First-principles data

Zr-Ir-Cu-Al compound ZrIrCuAl in No. 216, (110) slab, 6.6 Å thick film | LDA | calculated bandgap 0.00 eV
As in P-3m1 | HSE06+D3(BJ) | calculated bandgap 0.00 eV [experiment: As (amorphous): band gap 1.18 eV (300 K)]
barium iridium oxide (Ba2IrO4) in No. 139 | vdW-DF-cx | near-Fermi-level density of states (DOS, window half-width ≈ 0.4 eV) 0.500 states/eV per atom
YAlO3 in Pnma | HSE12s | calculated width of the largest electronic gap close to E_F 7.789 eV | calculated E_gap (HOMO-LUMO) 7.789 eV
Cd2SeTe(110) slab in No. 26, 11.5 Å thick film | vdW-DF3-opt1 | CBM depth below vacuum 4.57 eV
W4Sn2TeS7Se4 in No. 1, intermediate pair configuration | r²SCAN+rVV10 | lattice parameter a 9.227 Å | b-axis length 9.466 Å | c-axis lattice parameter 9.454 Å | d_min(Te–Te) 3.818 Å
HfZrS3Se in No. 12, two-dimensional (2D) nanosheet, number of layers: 3 | r²SCAN+D3(BJ) | hole effective mass (harmonic mean over directions) 0.248 m₀
Ru-Rh compound Ru5Rh in No. 187, neutral interstitial nitrogen atom (N_i), 54-atom simulation cell | N12 | near-Fermi-level density of states (DOS, window half-width ≈ 0.4 eV) 0.951 states/eV per atom
UNCl in P4/nmm, (100) surface, 15.3 Å film | r2SCAN (remark: doubtful) | vacuum work function 3.37 eV
Hf2Ta3NbW2Si4 in No. 6 | r2SCAN | near-Fermi-level density of states (DOS, window half-width ≈ 0.4 eV) 0.575 states/eV per atom | modulus of rigidity (Hill average) 116.7 GPa | VRH Young's modulus 296.5 GPa | excess enthalpy over a mechanical mixture of Fmm2 HfTa2WSi2 and Fmm2 HfNb2WSi2 -0.417 meV atom⁻¹ | isotropic Poisson ratio (VRH) 0.270 | speed of sound (longitudinal, polycrystalline) 5.418 km s⁻¹
titanium phosphide (Ti5P3) in No. 193, neutral interstitial hydrogen atom (H_i), 32-atom simulation cell | r2SCAN | near-Fermi-level density of states (DOS, window half-width ≈ 0.4 eV) 0.790 states/eV per atom
Y-Pt-Ga-Sn compound Y3PtGa3Sn2 in No. 189, (10-10) slab, 18.8 Å thick film | r²SCAN+SOC | vacuum work function 3.30 eV
InSb2Se in No. 160 | OFR2 | near-Fermi-level density of states (DOS, window half-width ≈ 0.2 eV) 0.404 states/eV per atom | average band velocity magnitude at E_F 5.765 10⁵ m/s
lutetium silver telluride (LuAgTe2) in No. 164, (11-20) slab, 10.6 Å thick film | HSE12s | calculated min. direct gap 1.671 eV
calcium nickel copper silicide (Ca2Ni3CuSi2) in No. 156 | PBEsol (remark: without LO-TO splitting) | highest phonon wavenumber at q = 0 (without LO–TO splitting) 385 1/cm
SnTeO5 in No. 15 | PBEsol | formation energy per atom -1.08 eV/atom
CdHgSeTe in Cm | PBEsol | modulus of rigidity (Hill average) 13.88 GPa | VRH Young's modulus 37.81 GPa | isotropic Poisson ratio (VRH) 0.362
hafnium niobium titanium oxide (HfNb2TiO8) in No. 44, (100) slab, 10.1 Å thick film | r2SCAN | calculated bandgap 0.00 eV
V-Co-Ni compound VCo3Ni3 in No. 176, (10-10) slab, 11.4 Å thick film | r²SCAN+rVV10 (remark: doubtful) | near-Fermi-level density of states (DOS, window half-width ≈ 0.2 eV) 0.748 states/eV per atom | spin polarization near the Fermi level -42.06 % | largest local spin magnetic moment μ_spin 2.113 μB
yttrium indium oxide (Y6In3O2) in No. 139, (101) slab, 4.6 Å thick film | PBEsol | vacuum work function 2.78 eV
TiS3 in Cmcm, sheet, 3 layers | HISS | calculated min. direct gap 1.389 eV | hole effective mass (harmonic mean over directions) 0.431 m₀ [experiment: TiS3 (P21/m): optical gap 1.07 eV (at an unstated temperature, from the photocurrent's spectrum, on interconnected ribbons)]
barium strontium tin sulfide (Ba3SrSnS5) in No. 8 | PBEsol (remark: doubtful) | hole effective mass (harmonic mean over directions) 0.456 m₀
CaMg3O4 in Pmmm | HSE06 | calculated width of the largest electronic gap close to E_F 5.768 eV | calculated E_gap (HOMO-LUMO) 5.768 eV
Mg-Rh compound Mg2Rh in No. 139, (110) slab, 4.5 Å thick film | r²SCAN+rVV10 | vacuum work function 4.03 eV